NaYO2 (sodium yttrium oxide) [No. 141]
functional: PBE
density: 4.313 g/cm3
average nearest-neighbour interatomic distance: 2.299 Å
a: 4.623 Å
lattice parameter c: 10.37 Å
mean bond length between the Y site and its 6 nearest neighbours: 2.317 Å

gamma-Si3N4 [Fd-3m]
functional: PBEsol
density: 4.009 g/cm3
average nearest-neighbour interatomic distance: 1.807 Å
a: 7.746 Å
min. NN distance for Si: 1.777 Å
lab value: density = 4 g/cm³ (cubic spinel, X-ray density, X-ray diffraction), a = 7.735 Å (cubic spinel (c-Si3N4), 300 K, synchrotron x-ray powder diffraction)

TiSiO4 (titanium orthosilicate) [No. 91]
functional: PBE
density: 1.864 g/cm3
average nearest-neighbour interatomic distance: 1.687 Å
a: 7.951 Å
lattice parameter c: 7.887 Å

Eu2SnTiO6 [No. 123]
functional: PBEsol
density: 7.502 g/cm3
average nearest-neighbour interatomic distance: 2.112 Å
a: 3.978 Å
lattice parameter c: 7.925 Å
mean bond length between the Sn site and its 6 nearest neighbours: 2.006 Å

ZrHfO4 [No. 115]
functional: PBE
density: 8.074 g/cm3
average nearest-neighbour interatomic distance: 2.076 Å
a: 3.612 Å
lattice parameter c: 5.262 Å
mean bond length between the Hf site and its 4 nearest neighbours: 2.073 Å

TiNiSi [No. 216]
functional: PBEsol
density: 5.316 g/cm3
average nearest-neighbour interatomic distance: 2.390 Å
a: 5.521 Å
mean bond length between the Si site and its 4 nearest neighbours: 2.390 Å

Pb2STe [No. 6]
functional: PBEsol
density: 7.719 g/cm3
average nearest-neighbour interatomic distance: 2.881 Å
a: 4.480 Å
b lattice parameter: 4.361 Å
lattice parameter c: 6.321 Å
angle β between the conventional lattice vectors a and c: 90.66 deg

Ga5As4Sb [No. 8]
functional: PBEsol
remark: doubtful
density: 5.312 g/cm3

NbReSe2Te2 [No. 10]
functional: rev-vdW-DF2
density: 8.385 g/cm3
average nearest-neighbour interatomic distance: 2.627 Å
a: 5.875 Å
b lattice parameter: 3.432 Å
lattice parameter c: 7.028 Å
angle β between the conventional lattice vectors a and c: 104.7 deg

MoTiN2 [No. 5]
functional: PBEsol
density: 7.446 g/cm3
average nearest-neighbour interatomic distance: 2.069 Å
a: 5.188 Å
b lattice parameter: 9.110 Å
lattice parameter c: 5.166 Å
angle β between the conventional lattice vectors a and c: 109.7 deg

Co5Pd3SiGe3 [No. 156]
functional: PBEsol
density: 9.565 g/cm3
average nearest-neighbour interatomic distance: 2.390 Å
a: 3.986 Å
lattice parameter c: 10.85 Å
average distance from the Pd site to its first coordination shell: 2.721 Å

PbCdCl4 [No. 10]
functional: rev-vdW-DF2
density: 4.608 g/cm3
average nearest-neighbour interatomic distance: 2.715 Å
a: 5.743 Å
b lattice parameter: 4.026 Å
lattice parameter c: 7.194 Å
angle β between the conventional lattice vectors a and c: 91.57 deg